We ran DFT-HSE06 on Cu2ZnGeSe2S2 (Pmn2_1) and found that its calculated Eg (direct) is 1.45 eV. When Cu2ZnGeSe2S2 (alloy, I-4) is measured, the band gap is 1.69 eV (film, external quantum efficiency edge).
We ran Boltzmann equation in r²SCAN on CaSc9ZrO15(BO3) (P6_3/m) and found that its proportion of κL due to wave-like phonon tunnelling at 300 K (Boltzmann equation, r2SCAN) is 34.48 %, its r2SCAN Boltzmann-transport lattice thermal conductivity anisotropy (highest/lowest direction) at 300 K is 1.57, its lattice contribution to the thermal conductivity along the least conducting axis at 300 K, calculated by solving the BTE with the r²SCAN functional is 2.26 W/m·K, its average frequency-normalised phonon broadening at 300 K at the r2SCAN level is 3.0 % and its r2SCAN direction-averaged lattice thermal conductivity κL at 300 K is 2.69 W/m·K.
We ran DFT-HSE06 on half-Heusler NbRuSb (F-43m) and found that its magnetization M is 0.00 Bohr magnetons per atom.
We ran Boltzmann equation in the hybrid HSE06 on Cu2BeGeTe4 (I-42m) (temperature: 300) (remark: k-mesh untested) and found that its orientationally averaged κph at T = 300 K from the BTE with HSE06 force constants is 12.02 W/m·K, its phonon thermal conductivity κph at 300 K in the direction of poorest heat conduction, calculated with HSE06 is 9.64 W/m·K and its κL,max/κL,min (HSE06, 300 K) is 1.37.
When ordered Ga0.5Al0.5N (Pna2_1) (temperature: 300) is calculated with DFT-r2SCAN, the c-axis lattice thermal conductivity at 300 K from the Boltzmann transport equation with r2SCAN is 111.89 W/m·K.
We ran DFT-r2SCAN on V2CAs MAX phase(0001) surface and found that its work function Φ is 5.46 eV.
When Sn2Te3 (R-3m) (element: Sn) is calculated with DFT-r2SCAN, the maximum isomer shift difference Δδ between ¹¹⁹Sn sites is 0.00 mm/s and the quadrupolar splitting (QS) of tin-119 is 0.03 mm/s.
When Ba2GdWO6 (Fm-3m) is calculated with DFT-r2SCAN, the mass density is 7.79 g/cm^3, the energy relative to competing phases is 23 meV/atom, the energy of cohesion is 6.39 eV/atom and the D(EF) is 0.22 per eV per atom.